formula & space group & case & method & remark & result & experimental value \\
\hline
La$_{4}$PdO$_{7}$ & C2/m & uniaxial strain ε = +1% along [001] & MS1 & - & calculated band-gap energy 1.03 eV & - \\
Mg$_{8}$SSe$_{7}$ & P3m1 & - & GGA-PBEsol & - & calculated band-gap energy 2.59 eV & - \\
Fe$_{5}$B$_{2}$Pb & I4/mcm & - & MS-B86bl & doubtful: it includes the strain energy of another functional's geometry & ΔE$_{f}$ 0.04 eV/atom & - \\
Cd2SnS2Te & P3m1 & - & PET-MAD-S 1.6 (machine-learned potential) & without LO-TO splitting & top zone-centre optical mode 233 1/cm & - \\
SrScAgTe$_{3}$ & Cmcm & - & r²SCAN & - & ΔE$_{f}$ -1.28 eV/atom & - \\
ZrCo$_{2}$P$_{2}$ & P-3m1 & - & PBEsol+DMFT & - & largest long-lived d-shell local moment in the paramagnetic state 0.141 Bohr magnetons; largest unscreened (instantaneous) d-shell local moment 1.383 Bohr magnetons; quasiparticle mass enhancement factor m*/m$_{b}$ 1.231 & - \\
LiNbO3-type TiMnO$_{3}$ & - & - & DFT-LDA & - & total magnetic moment per atom 0.00 μB/atom & - \\
Sn$_{5}$Pb$_{4}$Si$_{3}$ & P3m1 & +1.5% isotropic strain within the (11-20) plane & r²SCAN & - & volume per atom 33.7 Å³ per atom & - \\
UO$_{2}$Br & Cmcm & uniaxial strain ε = +2.4% along [100] & vdW-DF2 & - & total magnetic moment per atom 0.25 μB/atom & - \\
C22H10Cl4N2 & P-1 & at 1 GPa & HSE06+D3(BJ) & - & m$_{e}$* 1.80 m0 & - \\
Li$_{14}$P$_{2}$N$_{6}$O$_{3}$ & P-3 & under biaxial strain of +2.4% in the (0001) plane, other dimensions fixed & r²SCAN & - & m$_{e}$* 0.63 m0 & - \\
Co$_{4}$Cu$_{5}$Ni & P2/m & uniaxial strain ε = +0.8% along [100] & r²SCAN & - & longest Cu–neighbour distance in the first coordination sphere 2.574 Å; average transverse strain -0.224 % & - \\
ScInCS & P2/m & uniaxial strain ε = +1% along [001] & PET-MAD-S 1.6 (machine-learned potential) & - & strain energy 0.902 meV atom⁻¹; σ$_{uniaxial}$ (tensile > 0) 1.777 GPa & - \\
CsCl-type LaSb & - & - & MS0 & - & volume per atom 30.5 Å³ per atom & LaSb (Fm-3m): volume = 33.93 Å³/atom (diffraction) \\
LaTlInAsSe$_{4}$ & P2/m & - & PET-MAD-S 1.6 (machine-learned potential) & - & incompressibility 39 GPa & - \\
C$_{12}$H$_{12}$S$_{4}$ & P2$_{1}$/c & at 4 GPa & SevenNet-0+D3(BJ) (machine-learned potential) & without LO-TO splitting & top zone-centre optical mode 3016 1/cm & - \\
BaAl$_{2}$HfO$_{6}$ & R32 & - & RPA@r²SCAN & - & ΔE$_{f}$ -3.18 eV/atom & - \\
LiTaSe2 & P63/mmc & on the lattice of LiTaS2 & optB88-vdW & - & frequency of the lowest Γ-point optical mode (negative values denote imaginary frequencies) 58.36 1/cm & - \\
Kr & P6$_{3}$/mmc & at 4 GPa & r²SCAN+D3(BJ) & - & hole effective mass (harmonic mean over directions) 1.266 m0 & - \\
CsScHgF6 & P312 & - & HSE06+BSE & - & E$_{B}$ of the lowest-lying direct exciton 2.251 eV; E$_{X}$ (lowest bright state) 3.149 eV; refractive index at λ = 589 nm from the Bethe–Salpeter equation 1.598 & - \\
BaSrTl$_{2}$I$_{6}$ & R3 & - & PBEsol+D3 & doubtful: it relaxed to a cell whose proportions differ from the given one's by over 8% & ΔE$_{f}$ -1.54 eV/atom & - \\
ZrRuCoIn & F-43m & - & GGA-PBEsol & without LO-TO splitting & top zone-centre optical mode 208 1/cm & - \\
MnPt$_{4}$Cd$_{3}$ & Pmmm & - & BEEF-vdW & - & average DOS within approximately ±0.2 eV of the Fermi level 0.270 states/eV per atom; spin polarisation of the electronic states near the Fermi level -13.13 %; maximum spin magnetic moment on a single atom 4.006 Bohr magnetons & - \\
Ti$_{3}$CrAl$_{2}$C$_{2}$ & P3m1 & - & r²SCAN & doubtful: the average over energy may be far from the value at the Fermi level itself, and can even change the other way & average DOS within approximately ±0.2 eV of the Fermi level 0.423 states/eV per atom & - \\